First-principles data

r2SCAN predicts that MoReB4 (space group P-6m2) has a net spin moment of 0.0 Bohr magnetons per atom.
r2SCAN+U gives Ag4Mn3O8 (space group No. 92) a shear elastic modulus of 43 GPa and a tensile modulus of 116 GPa.
r2SCAN, from the Fermi surface gives GeSbTe3 (space group No. 160) a ⟨ω_p⟩ of 4.56 eV.
r2SCAN+rVV10 gives Ir3Ge2Te (space group No. 14) an enthalpy of formation of -0.2 eV/atom.
r2SCAN+rVV10 gives Mg2SeS (space group No. 123) a mean atomic volume of 19 Å³ per atom.
r2SCAN predicts that the (001) facet of Zr2CoNiGeSb (space group No. 11) has a work function Φ of 4.4 eV.
r2SCAN, for the best-conducting or the mean polarisation gives MgPd4Al3 (space group No. 139) (remark: above a zero of ε1 at 2.60 eV that is too damped to count) an energy ħω_pl of the lowest plasma resonance (highest-conductivity or mean polarisation) of 16.80 eV.
Boltzmann equation in r2SCAN+rVV10 predicts that BaMgHgSb2 (space group Pnma) (temperature: 300) has a κ_l,avg (300 K, phonon BTE, r2SCAN) of 0.45 W/(m K), a minimum principal component of κ_ph(300 K) from the BTE at the r²SCAN level of 0.29 W/(m K), a ratio of maximum to minimum directional lattice thermal conductivity at room temperature from the Boltzmann transport equation with the r2SCAN functional of 2.35, a ⟨Γ/ω⟩ (phonon BTE, r2SCAN, 300 K) of 5.68 % and a wave-like tunneling fraction of the lattice thermal conductivity at room temperature from the Boltzmann transport equation with r2SCAN of 25.69 %.
r2SCAN+rVV10 gives SnTe (tin(II) telluride) (space group No. 194) an enthalpy of formation of -0.2 eV/atom. Experimentally, SnTe (Fm-3m) has a formation enthalpy of -61.9 kJ/mol (298.15 K).
r2SCAN predicts that Ti2Mo2In (space group No. 139) has a net spin moment of 0.0 Bohr magnetons per atom.
r2SCAN predicts that YZrPd6 (space group No. 225) has a net spin moment of 0.0 Bohr magnetons per atom.
Boltzmann equation in PET-MAD, on a structure that the potential relaxed and DFT didn't gives MgB2C2 (space group No. 58) (temperature: 300) a proportion of lattice thermal conductivity due to interband phonon tunnelling at room temperature (Boltzmann transport, machine-learned interatomic potential) of 0.56 %, a 4-phonon scattering normalised by total scattering for heat-transporting modes at room temperature (phonon Boltzmann equation, MLFF) of 4.9 %, a MLIP-BTE mean free path Λ_50 at 50% thermal conductivity accumulation at room temperature of 20.6 nm, a lattice thermal conductivity along the a axis at room temperature from the Boltzmann transport equation with a machine learning interatomic potential of 44.59 W/(m K), a bb component of the lattice thermal conductivity tensor at room temperature (BTE with MLIP force constants) of 12.36 W/(m K) and a phonon thermal conductivity along the c axis at room temperature from the BTE with an ML potential of 75.31 W/(m K).
perturbation theory (r2SCAN) predicts that Zn5Te4S (space group No. 44) has an ε_∞ used in AMSET of 7.5.
Boltzmann equation in r2SCAN gives Li3La2BiTe2O12 (space group No. 98) (temperature: 300) a κ_l,avg (300 K, phonon BTE, r2SCAN) of 1.17 W/(m K), a minimum principal component of κ_ph(300 K) from the BTE at the r²SCAN level of 1.13 W/(m K), a ratio of maximum to minimum directional lattice thermal conductivity at room temperature from the Boltzmann transport equation with the r2SCAN functional of 1.09, a mean relative phonon linewidth at room temperature (r2SCAN) of 4.1 % and a wave-like tunneling fraction of the lattice thermal conductivity at room temperature calculated with r2SCAN of 57 %.
r2SCAN predicts that the (10-10) facet of Y3InN2 (space group No. 194) has a work function Φ of 2.9 eV.
AMSET without the carriers' screening of phonons (r2SCAN's bands fitted to HSE06's, with spin-orbit coupling) predicts that TlBiTeSe (space group R3m) (temperature: 300, bands: hse06, carriers: holes, doping: 19) has a fraction of hole scattering due to polar phonons in the pure crystal at room temperature of 93 %, a Fröhlich scattering rate for holes in the pristine material at room temperature of 41.6 per ps, a p-type conductivity at p = 10¹⁹ cm⁻³ and 300 K (AMSET) of 317 S/cm and a Seebeck coefficient calculated with AMSET at room temperature and a hole concentration of 10¹⁹ cm⁻³ of 214 uV/K.
r2SCAN, from the Fermi surface predicts that YTe3Se (space group No. 129) has a ⟨ω_p⟩ of 6.28 eV.
r2SCAN predicts that Be6SiO8 (space group No. 121) has a theoretical density of 3.08 g/cm³, a formation energy ΔE_cp relative to the most competing phases of 68 meV per atom and an E_coh of 6.27 eV/atom.
r2SCAN predicts that Na9Sr(CN2)5(N3) (space group No. 123) (remark: without LO-TO splitting) has an ω_max(Γ) of 2151 1/cm.
r2SCAN predicts that HfTa4C3 (space group No. 166) has a net spin moment of 0.0 Bohr magnetons per atom.
strained cells' stresses (r2SCAN) predicts that Li3PbSb3Te7 (space group No. 146) (temperature: 600, bands: hse06, carriers: electrons, doping: 19) has a longitudinal modulus M passed to AMSET of 44 GPa.
AMSET without the carriers' screening of phonons (r2SCAN's bands fitted to HSE06's, with spin-orbit coupling) gives Lu2Sc2C3 (space group No. 199) (temperature: 600, bands: hse06, carriers: holes, doping: 19) a μ_p at 600 K from AMSET of 87 cm²/(V s), an AMSET-calculated p-type mobility at 600 K along the axis with the second-highest mobility of 87 cm²/(V s), a fraction of hole scattering due to polar phonons in the pure crystal at 600 K of 97 %, a Fröhlich scattering rate for holes in the pristine material at 600 K of 67.6 per ps, a hole drift mobility μ computed using AMSET at a carrier density of 10¹⁹ cm⁻³ and 600 K of 79 cm²/(V s) and a p-type conductivity at p = 10¹⁹ cm⁻³ and 600 K (AMSET) of 127 S/cm.
HSE06 predicts that parawollastonite-type cadmium metasilicate has a calculated energy band gap of 4.4 eV. Experiment gives it a band gap of 5.1 eV (powder, 10 K, synchrotron UV-VUV luminescence excitation edge).
r2SCAN gives ScZrN2 (space group No. 166) an enthalpy of formation of -2.1 eV/atom.